Simulation summary

| crystal | space group | system | theory | remark | result | lab value |
|---|---|---|---|---|---|---|
| CsRb<sub>3</sub>TeHI | Imm2, no. 44 | - | DFT-PBEsol | - | average ε<sub>∞</sub> 3.574; long-wavelength index of refraction (isotropic average) 1.891 | - |
| Ca<sub>2</sub>Ti<sub>2</sub>SnSiO<sub>10</sub> | C2, no. 5 | - | DFT-PBEsol | - | average ε<sub>∞</sub> 4.743; long-wavelength index of refraction (isotropic average) 2.178 | - |
| YScAg<sub>2</sub>S<sub>4</sub> | Cmm2, no. 35 | - | DFT-PBEsol | doubtful | average ε<sub>∞</sub> 9.466; long-wavelength index of refraction (isotropic average) 3.077 | - |
| Hg<sub>2</sub>MoWO<sub>8</sub> | C2, no. 5 | - | DFT-r2SCAN | - | average ε<sub>∞</sub> 4.837; long-wavelength index of refraction (isotropic average) 2.199 | - |
| NaCuC<sub>2</sub> | P4/mmm, no. 123 | under uniaxial strain of -1% in the [100] direction | DFT-r2SCAN | doubtful | average ε<sub>∞</sub> 4.576; long-wavelength index of refraction (isotropic average) 2.139 | - |
| Ca3PBrI2 | Pm | - | DFT-PBEsol | doubtful: it relaxed to a cell whose proportions differ from the given one's by over 8% | average ε<sub>∞</sub> 4.122; long-wavelength index of refraction (isotropic average) 2.030 | - |
| KHBr<sub>2</sub> | C2/c, no. 15 | - | DFT (LDA) | - | average ε<sub>∞</sub> 2.679; long-wavelength index of refraction (isotropic average) 1.637 | - |
| Ba<sub>2</sub>Cu<sub>2</sub>Cd<sub>2</sub>S<sub>5</sub> | C2/m, no. 12 | under uniaxial strain of +2% in the [001] direction | DFT-PBEsol | doubtful | average ε<sub>∞</sub> 7.270; long-wavelength index of refraction (isotropic average) 2.696 | - |
| Sr<sub>2</sub>HfPtO<sub>6</sub> | C2/m, no. 12 | +3% (001) biaxial strain | r2SCAN+D3(BJ)-ATM | - | average ε<sub>∞</sub> 5.175; long-wavelength index of refraction (isotropic average) 2.275 | - |
| B3 BeSe | - | P = 10 GPa | PBEsol+D3(BJ) | - | average ε<sub>∞</sub> 6.335; long-wavelength index of refraction (isotropic average) 2.517; n<sub>e</sub> − n<sub>o</sub> 0.000 | BeSe (F-43m) at ambient pressure: electronic permittivity 6.1 |
| Cs<sub>2</sub>Pt<sub>3</sub>Se<sub>4</sub> | Fmmm, no. 69 | - | DFT-r2SCAN | - | average ε<sub>∞</sub> 6.242; long-wavelength index of refraction (isotropic average) 2.498 | - |
| CaHgF<sub>4</sub> | P4/mmm, no. 123 | 1:1 superlattice | DFT-PBEsol | - | average ε<sub>∞</sub> 2.925; direction-averaged lattice contribution to the thermal conductivity at room temperature 2.562 W m-1 K-1; κ<sub>L</sub> perpendicular to c at room temperature 2.699 W m-1 K-1; c-axis phonon thermal conductivity κ<sub>ph</sub> at room temperature 2.289 W m-1 K-1; mean phonon thermal conductivity κ<sub>ph</sub> at room temperature, excluding phonon-isotope scattering 2.565 W m-1 K-1; long-wavelength index of refraction (isotropic average) 1.710 | - |
| RaSnO<sub>3</sub> | Pm-3m, no. 221 | - | DFT-PBEsol | doubtful: two programs disagree under PBEsol | average ε<sub>∞</sub> 5.622; long-wavelength index of refraction (isotropic average) 2.371 | - |
| HgGa2S2Se2 | C2 | +1.5% shear strain between [100] and [010] | DFT-PBEsol | doubtful | average ε<sub>∞</sub> 7.936; long-wavelength index of refraction (isotropic average) 2.817 | - |
| Al<sub>5</sub>As<sub>3</sub>Se<sub>3</sub> | Pmm2, no. 25 | - | DFT-PBEsol | doubtful | average ε<sub>∞</sub> 7.733; direction-averaged lattice contribution to the thermal conductivity at room temperature 10.39 W m-1 K-1; mean phonon thermal conductivity κ<sub>ph</sub> at room temperature, excluding phonon-isotope scattering 10.77 W m-1 K-1; long-wavelength index of refraction (isotropic average) 2.781 | - |
| BeCd3Se2Te2 | Pmm2 | - | BLYP | doubtful | average ε<sub>∞</sub> 8.222; long-wavelength index of refraction (isotropic average) 2.868 | - |
| Na2LiAsSe4 | I-4 | - | DFT-r2SCAN | doubtful | average ε<sub>∞</sub> 5.049; long-wavelength index of refraction (isotropic average) 2.247 | - |
| BaSi4O9 | P-6c2 | - | DFT-r2SCAN | - | average ε<sub>∞</sub> 2.754; long-wavelength index of refraction (isotropic average) 1.659; n<sub>e</sub> − n<sub>o</sub> -0.025 | - |
| KTaO3 | Pm-3m | +5.4% shear strain between [001] and [110] | DFT-PBEsol | - | average ε<sub>∞</sub> 5.481; long-wavelength index of refraction (isotropic average) 2.341 | unstrained KTaO3 (Pm-3m): electronic permittivity 4.3 (single crystal, infrared reflectivity), refractive index 2.2256 (single crystal, at 633 nm, refractive index at 1539 nm) |
| InSiO<sub>3</sub> | P-31m, no. 162 | - | HLE16 | - | average ε<sub>∞</sub> 3.181; long-wavelength index of refraction (isotropic average) 1.784; n<sub>e</sub> − n<sub>o</sub> 0.037 | - |
| Na<sub>2</sub>TiF<sub>6</sub> | P-62m, no. 189 | with the lattice vectors of Na<sub>2</sub>ZrF<sub>6</sub> | DFT-PBEsol | - | average ε<sub>∞</sub> 2.689; long-wavelength index of refraction (isotropic average) 1.640; n<sub>e</sub> − n<sub>o</sub> 0.159 | unstrained Na2TiF6 (hexagonal, P321): refractive index 1.412 (at 589 nm, along c) |
| LiHF<sub>2</sub> | R-3m, no. 166 | - | DFT (LDA) | - | average ε<sub>∞</sub> 1.952; long-wavelength index of refraction (isotropic average) 1.397; n<sub>e</sub> − n<sub>o</sub> 0.091 | refractive index 1.408 (at 589 nm, greatest principal value) |
| MgZnY<sub>4</sub>O<sub>8</sub> | F-43m, no. 216 | - | DFT-r2SCAN | - | average ε<sub>∞</sub> 3.666; long-wavelength index of refraction (isotropic average) 1.915; n<sub>e</sub> − n<sub>o</sub> 0.000 | - |
| SbVO<sub>4</sub> | C2, no. 5 | - | DFT-r2SCAN | - | average ε<sub>∞</sub> 4.252; long-wavelength index of refraction (isotropic average) 2.062 | - |